Lattice constant c: theory against experiment

TmAu2 (I4/mmm)
- calculated, PBE: 8.988 Å
- calculated, PBEsol: 8.849 Å
- calculated, HSE06: 8.944 Å
- calculated, LDA: 8.758 Å
- calculated, PBE0: 8.945 Å
- experiment: 8.896 Å (diffraction)
- experiment: 8.9 Å (MoSi2 type)

L10 NiFe (P4/mmm)
- calculated, PBEsol: 3.533 Å
- calculated, r2SCAN: 3.535 Å
- calculated, PBE: 3.58 Å
- experiment: 3.582 Å (tetrataenite, tetraauricupride type, primitive tetragonal cell, Z=1)

HO (P41212)
- calculated, r²SCAN+D3(BJ): 11.08 Å
- experiment: 8.04 Å (tetragonal)
- experiment: 7.832 Å (single crystal, 110 K, neutron diffraction)
- experiment: 8 Å (tetragonal, below -0.9 C)
- experiment: 7.855 Å (single crystal, 110 K, X-ray diffraction)

Sr2CoWO6 (I4/m)
- calculated, r2SCAN: 8.176 Å
- calculated, LDA: 7.855 Å
- experiment: 7.977 Å (295 K, synchrotron X-ray and neutron powder diffraction)

EuRh2Ge2 (I4/mmm)
- calculated, PBEsol: 10.46 Å
- experiment: 10.601 Å (CeAl2Ga2 type)

15R-SiC
- calculated, HSE06: 37.7 Å
- calculated, LDA: 37.63 Å
- calculated, PBEsol: 37.79 Å
- calculated, PBE: 37.96 Å
- calculated, r2SCAN: 37.77 Å
- experiment: 37.82 Å (15R)

LiCuO (I4/mmm)
- calculated, r2SCAN: 3.824 Å
- calculated, PBEsol: 3.823 Å
- calculated, PBE: 3.873 Å
- experiment: 3.809 Å (diffraction)

BaSi2 (P6/mmm)
- calculated, PBE: 5.068 Å
- calculated, r2SCAN: 5.116 Å
- calculated, PBEsol: 5.003 Å
- calculated, LDA: 4.976 Å
- experiment: 4.83 Å (AlB2 type)